Simulation summary

MnFeGa2 [#139] was studied in DFT (r2SCAN), where its net magnetic moment equals 0.00 μB/atom.
Within HSE06+D3, lithium zinc antimonide [#186] is found to have a net magnetic moment of 0.00 μB/atom.
Within r2SCAN+rVV10, La2H3O [#224] is found to have a net magnetic moment of 0.00 μB/atom.
Zr2GaN [#194] was studied in DFT (r2SCAN), where its net magnetic moment equals 0.00 μB/atom.
MnCo2Ga4 [#123] was studied in DFT (r2SCAN) (remark: the magnetic order is undecided), where its net magnetic moment equals 0.00 μB/atom.
Within r2SCANh, GaAl2N3 [#8] is found to have a net magnetic moment of 0.00 μB/atom.
Within r2SCAN+rVV10, Pt3Te8 [#148] is found to have a net magnetic moment of 0.00 μB/atom.
Ho4PtCu3 [#229] was studied in DFT (r2SCAN) (remark: 4f moments left out), where its net magnetic moment equals 0.00 μB/atom.
KHf4S8 [#166] was studied in DFT (r2SCAN), where its net magnetic moment equals 0.00 μB/atom.
TaNb12Al3 [#47] was studied in DFT (r2SCAN), where its net magnetic moment equals 0.00 μB/atom.
IrVO5 [#15] was studied in DFT (r2SCAN), where its net magnetic moment equals 0.00 μB/atom.
Within DFT (r2SCAN), Hf2ZrPb [Cmcm] is found to have a net magnetic moment of 0.00 μB/atom.
Within DFT (r2SCAN), ScHf5Si4 [#38] is found to have a net magnetic moment of 0.00 μB/atom.
Within DFT (r2SCAN), Gd3GaO6 [R-3] is found to have a net magnetic moment of 0.00 μB/atom.
GdPd3 [#221] was studied in DFT (r2SCAN) (remark: the magnetic order is undecided), where its net magnetic moment equals 0.00 μB/atom. In the lab, GdPd3 (Pm-3m) shows a saturation moment per atom of 1.75 μB (cubic AuCu3 type, 1.8 K, isothermal magnetisation).
Within DFT (r2SCAN), KCuTe [#194] is found to have a net magnetic moment of 0.00 μB/atom.
Na5Cr3F14 [#14] was studied in r2SCAN+U (remark: the magnetic order is undecided), where its net magnetic moment equals 0.00 μB/atom. When Na5Cr3F14 (α) is measured, the saturation moment per atom is 0.135 μB (powder, extrapolated to 0 K).
Within r2SCAN+rVV10, Cu2SiTe2Se [Imm2] is found to have a net magnetic moment of 0.00 μB/atom.
Within r2SCANh, spinel CoCr2O4 [Fd-3m] is found to have a net magnetic moment of 0.43 μB/atom. In experiments on CoCr2O4 (Fd-3m), the net moment is 0.0114 μB/atom (the net moment of a conical spiral, on a single crystal).
Within r2SCAN+rVV10, Ba3CdO [#140] is found to have a net magnetic moment of 0.00 μB/atom.
Within DFT (r2SCAN), Hf6CoSb2 [#189] is found to have a net magnetic moment of 0.00 μB/atom.
Ag2HgGeTe3Se [#8] was studied in r2SCAN+rVV10, where its net magnetic moment equals 0.00 μB/atom.
Within DFT (r2SCAN), Fe3Ni13 [#123] is found to have a net magnetic moment of 1.16 μB/atom.
Within hybrid DFT (HSE06), InAsSe [Pnma] is found to have a net magnetic moment of 0.00 μB/atom.
TaNbO4 [#12] was studied in DFT (r2SCAN), where its net magnetic moment equals 0.00 μB/atom.
monocalcium gallate [#4] was studied in r2SCAN+rVV10, where its net magnetic moment equals 0.00 μB/atom.
calcium tantalum oxynitride [#26] was studied in hybrid DFT (HSE06), where its net magnetic moment equals 0.00 μB/atom.
UNiIr2 [#123] was studied in DFT (r2SCAN), where its net magnetic moment equals 0.09 μB/atom.
Within DFT (r2SCAN), Zr6RhBi2 [P-62m] is found to have a net magnetic moment of 0.00 μB/atom.
Fe2Al9 [#14] was studied in DFT (r2SCAN) (remark: the magnetic order is undecided), where its net magnetic moment equals 0.08 μB/atom.
Ho2CCl2 [P-3m1] was studied in rev-vdW-DF2 (remark: 4f moments left out), where its net magnetic moment equals 0.00 μB/atom.
LaLuAl4 [#216] was studied in r2SCAN+rVV10, where its net magnetic moment equals 0.00 μB/atom.